Calculated properties

Crystal & Space group & Case & Theory & Remark & Result & measured \\
\hline
ordered P$_2$Se$_{2.75}$S$_{0.25}$ & P1 & - & r2SCAN+D3(BJ) & - & CBM effective mass 0.98 mₑ & - \\
orthorhombic BTO & - & - & r2SCAN+D3(BJ)-ATM & - & ΔE$_f$ -3.46 eV per atom & BaTiO3 (P4mm): formation enthalpy -3.441 eV/atom (298 K, Barin's thermochemical tables) \\
Pd$_{12}$AuGe$_3$ & P4/mmm & - & PET-OMat-S (machine-learned potential) & - & lowest ω$_{opt}$(Γ) (< 0 if imaginary) 38.94 1/cm & - \\
Ta$_3$V$_2$CN$_4$ & P3m1 & - & PBEsol & - & incompressibility 339 GPa & - \\
Ti$_2$InSi & P4/mmm & - & PBEsol & - & average DOS within approximately ±0.2 eV of the Fermi level 0.575 states/eV per atom; ⟨v$_F$⟩ 3.356 10⁵ m/s; VRH shear modulus G 48.87 GPa; E$_{Hill}$ 129.5 GPa; C$_{11}$ 220.2 GPa; C$_{12}$ 68.64 GPa & - \\
LiO4Cl & P42/nmc & - & PBEsol & - & computed band gap 5.51 eV & - \\
Sc$_2$OsCu & P4/mmm & - & PBEsol & - & average volume per atom 16.4 A^3/atom & - \\
YCuSi & P4/nmm & at 1.5 GPa & HSE06 & - & computed band gap 0.00 eV & - \\
Zr$_4$NbN$_4$ & I4/m & in the Ti$_4$NbN$_4$ lattice & PBEsol & - & average DOS within approximately ±0.2 eV of the Fermi level 0.343 states/eV per atom; VRH shear modulus G 204.7 GPa; E$_{Hill}$ 541.7 GPa; C$_{11}$ 874.7 GPa; C$_{12}$ 366.8 GPa; C$_{13}$ 238.3 GPa & - \\
Ru3Ni2Cu & P4mm & - & PBEsol & - & average volume per atom 12.2 A^3/atom & - \\
Cr$_2$Ir & Fd$\bar{3}$m & (001) in-plane biaxial strain of -0.5% & r2SCAN & - & ρ 13.57 g/cm^3; average nearest-neighbor distance ⟨d$_{NN}$⟩ 2.468 angstrom; min. Ir–1NN distance 2.738 angstrom; longest Ir–X distance (X = first-shell neighbor) 2.866 angstrom; (001) out-of-plane strain 0.462 % & - \\
full-Heusler MnRu$_2$Sb & - & - & r2SCAN & - & average volume per atom 14.9 A^3/atom & - \\
Mg$_4$InSe$_5$ & I4/mmm & - & MS0 & - & average DOS within approximately ±0.2 eV of the Fermi level 0.058 states/eV per atom & - \\
Hg$_2$ZnSeTe$_2$ & P3m1 & P = 6 GPa & r2SCAN & - & reflectivity R(λ = 589 nm) 32.44 %; n(589 nm) 3.423; n(193 nm) 1.704; 193 nm extinction coefficient 2.295 & - \\
C15 ZrCo2 & Fd-3m & - & MACE-MPA-0 (machine-learned potential) & - & incompressibility 167 GPa & bulk modulus 153 GPa \\
MnCu$_3$Zn$_4$ & P4/mmm & (100) in-plane biaxial strain of -1.5% & r2SCAN & doubtful & E(ε) − E(0) 2.890 meV atom⁻¹; average in-plane normal stress (+ tensile, − compressive) -2.275 GPa & - \\
Pb2MgCdSn2Se6 & C2 & -1.5% biaxial strain in the (010) plane, other dimensions held & BEEF-vdW & - & computed band gap 0.16 eV & - \\
TlFeCl$_6$ & R$\bar{3}$ & uud state & PBEsol & - & max. atomic spin moment m$_s$ 3.716 μB; ΔE vs. the FM-start solution -39.52 meV per Fe atom & - \\
SbGaO$_2$Se & P4mm & (001) in-plane biaxial strain of -0.75% & HSE06 & - & computed direct band gap 2.775 eV; median optical transition energy 5.675 eV; E(ε) − E(0) 1.605 meV atom⁻¹; average in-plane normal stress (+ tensile, − compressive) -1.920 GPa & - \\
Co$_8$Fe$_4$SnSi$_3$ & Pm$\bar{3}$m & - & r2SCAN & - & average DOS within approximately ±0.4 eV of the Fermi level 0.356 states/eV per atom; spin polarisation in the vicinity of the Fermi level -16.84 %; max. atomic spin moment m$_s$ 3.137 μB & - \\
Ti$_2$SbBi & R$\bar{3}$m & - & PBEsol & - & ΔE$_f$ -0.20 eV per atom & - \\
FeIr$_3$ & I4/mmm & - & SevenNet-l3i5 (machine-learned potential) & - & ΔE$_f$ -0.02 eV per atom & - \\
NpBr$_3$ (neptunium tribromide) & P6$_3$/m & under biaxial strain of +2.4% in the (0001) plane, other dimensions fixed & r2SCAN-L & - & max. atomic spin moment m$_s$ 3.963 μB; E(ε) − E(0) 4.336 meV atom⁻¹; average in-plane normal stress (+ tensile, − compressive) 1.339 GPa & - \\
SrBi$_2$O$_6$ & P$\bar{3}$1m & - & DD-r2SCANH & - & computed band gap 3.49 eV & band gap 1.93 eV (PbSb2O6 type) \\